Calculated properties

GGA-PBEsol run on In₂SbAlAs₄ (P3m1, #156) finished: volume per atom = 27.6 Å³ per atom
vdW-DF-C09 run on PtSn4 (Ccce) finished: volume per atom = 24.2 Å³ per atom [experiment: volume = 23.39 Å³/atom (diffraction)]
GGA-PBE run on Ti (Fm-3m) finished: volume per atom = 17.4 Å³ per atom [experiment: Ti (P63/mmc): volume = 17.66 Å³/atom (diffraction)]
SevenNet-0 (machine-learned potential) run on Co3NiCu (R3m), -0.8% uniaxial strain along [0001] finished: volume per atom = 11.1 Å³ per atom
PET-MAD-S 1.6 (machine-learned potential) run on CsRbSnClI₅ (Imm2, #44) finished: volume per atom = 42.5 Å³ per atom
GGA-PBEsol run on CSiO₄ (Cmmm, #65) finished: volume per atom = 7.4 Å³ per atom
r²SCAN run on L12 Pt₃Fe (Pm-3m, #221) (remark: not the ground state) finished: volume per atom = 14.7 Å³ per atom [experiment: volume = 14.42 Å³/atom (diffraction)]
GGA-PBE run on Nb₅CrRu₁₀B₄ (P4/m, #83) finished: volume per atom = 13.2 Å³ per atom
SevenNet-0 (machine-learned potential) run on BaSr2Ti3O9 (P-3m1), +0.5% biaxial strain in the (0001) plane finished: volume per atom = 12.6 Å³ per atom
PBE+D3(BJ) run on Mo2ReS6 (P3m1), +3% biaxial strain in the (0001) plane finished: volume per atom = 17.8 Å³ per atom
GGA-PBEsol run on Co₂PBr (P-6m2, #187) finished: volume per atom = 13.9 Å³ per atom
SevenNet-0 (machine-learned potential) run on MnZnTe₂ (R3m, #160) (remark: not the ground state) finished: volume per atom = 30.9 Å³ per atom
GGA-PBEsol run on In₃TlSb₂Bi₂ (Cm, #8) finished: volume per atom = 36.8 Å³ per atom
r²SCAN run on BaGa₂H₂ (P-3m1, #164), -1.5% uniaxial strain along [0001] finished: volume per atom = 17.3 Å³ per atom [experiment: unstrained BaGa2H2 (P-3m1): volume = 17.40 Å³/atom (diffraction)]
CHGNet 0.3.0 (machine-learned potential) run on GaAl₅P₃As₃ (P3m1, #156), at 2 GPa finished: volume per atom = 21.4 Å³ per atom
PET-MAD-S 1.6 (machine-learned potential) run on Sr₂ZrSnO₆ (Pmm2, #25), at 6 GPa (remark: doubtful) finished: volume per atom = 13.4 Å³ per atom
GGA-PBE run on Hf₂ZrC₂N (P3m1, #156), +1.2% biaxial strain in the (0001) plane finished: volume per atom = 12.7 Å³ per atom
PET-OMat-S (machine-learned potential) run on MgFe2O4 (I41/amd), -2.4% uniaxial strain along [100] finished: volume per atom = 11.0 Å³ per atom [experiment: unstrained MgFe2O4 (P4122): volume = 9.98 Å³/atom (diffraction)]
r²SCAN run on BaPbO₂S (P4/mmm, #123), at 10 GPa finished: volume per atom = 18.3 Å³ per atom
GGA-PBEsol run on Ta3TiSi8 (C222), +2.4% uniaxial strain along [010] finished: volume per atom = 14.3 Å³ per atom
PBE+D3(BJ) run on Ga₂SeS (P-6m2, #187), -2.4% uniaxial strain along [11-20] finished: volume per atom = 22.8 Å³ per atom
GGA-PBE run on TiMo2CrB4 (Amm2) finished: volume per atom = 9.9 Å³ per atom
GGA-PBE run on WC-type tantalum carbide finished: volume per atom = 11.6 Å³ per atom [experiment: TaC (Fm-3m): volume = 11.04 Å³/atom (diffraction)]
LDA run on ScCu₂InO₄ (C2/m, #12), -3% biaxial strain in the (010) plane finished: volume per atom = 12.5 Å³ per atom
GGA-PBE run on AuCuSn₂ (Pnnm, #58) finished: volume per atom = 21.7 Å³ per atom
rev-vdW-DF2 run on ZrTa₂SnS₈ (P2, #3) finished: volume per atom = 21.8 Å³ per atom
PET-MAD-S 1.6 (machine-learned potential) run on PdNiGe2 (Pmn21) finished: volume per atom = 14.8 Å³ per atom
r2SCAN+rVV10 run on 1T-tantalum diselenide finished: volume per atom = 22.3 Å³ per atom [experiment: TaSe2 (P63/mmc): volume = 21.58 Å³/atom (diffraction)]
rev-vdW-DF2 run on PbSiS₄ (I-4, #82), at 6 GPa finished: volume per atom = 21.7 Å³ per atom
MACE-MPA-0 (machine-learned potential) run on cesium iodide (Fm-3m, #225) finished: volume per atom = 58.1 Å³ per atom [experiment: CsI (Pm-3m): volume = 47.62 Å³/atom (diffraction)]
GGA-PBE run on rock-salt ScN (Fm-3m), -1% biaxial strain in the (001) plane finished: volume per atom = 11.3 Å³ per atom [experiment: unstrained ScN (Fm-3m): volume = 10.94 Å³/atom (diffraction)]
GGA-PBEsol run on Hf₃TiO₈ (Pmm2, #25) finished: volume per atom = 10.6 Å³ per atom